evGW0@r2SCAN predicts that Co8P8Se3Te5 (P1, No. 1) ((001) in-plane biaxial strain of -3%) has a calculated band gap of 1.23 eV. PBE0 gives AgLi2S3SeTa (P1, No. 1) a calculated band gap of 1.31 eV. r²SCAN predicts that Ba2O6YZr (C2/m, No. 12) ((010) in-plane biaxial strain of +0.75%) has a calculated band gap of 0.00 eV. LDA gives Al5W (R32, No. 155) a calculated band gap of 0.00 eV. r2SCANh predicts that I6In2KY (R3, No. 146) has a calculated band gap of 3.43 eV. PBEsol+DMFT predicts that CoNiPt4 (P4/nmm, No. 129) (applied [110]–[001] shear of +1.5%) has a calculated band gap of 0.00 eV. HSE06@PBE gives c-O2Zr a calculated band gap of 5.42 eV. As measured, it has a band gap of 5.8 eV (cubic fluorite, indirect). HISS gives GeSc2Te4 (I-4m2, No. 119) a calculated band gap of 0.99 eV. LDA gives Al7Co2Ni3Pt2 (P4/mmm, No. 123) (keeping the Ir2Pt2Ni3Al7 lattice) a calculated band gap of 0.00 eV. TPSSh predicts that O3Te (P-421c, No. 114) has a calculated band gap of 1.30 eV. As measured, O3Te (VF3-type rhombohedral (phase I, beta-O3Te), R-3c) has a band gap of 3.25 eV (powder). r²SCAN predicts that Ca3O7Sn2 (I4/mmm, No. 139) (keeping the Ca3V2O7 lattice) has a calculated band gap of 5.20 eV. WC predicts that As4Si3 (P-43m, No. 215) (-3% [111] uniaxial strain) has a calculated band gap of 0.26 eV.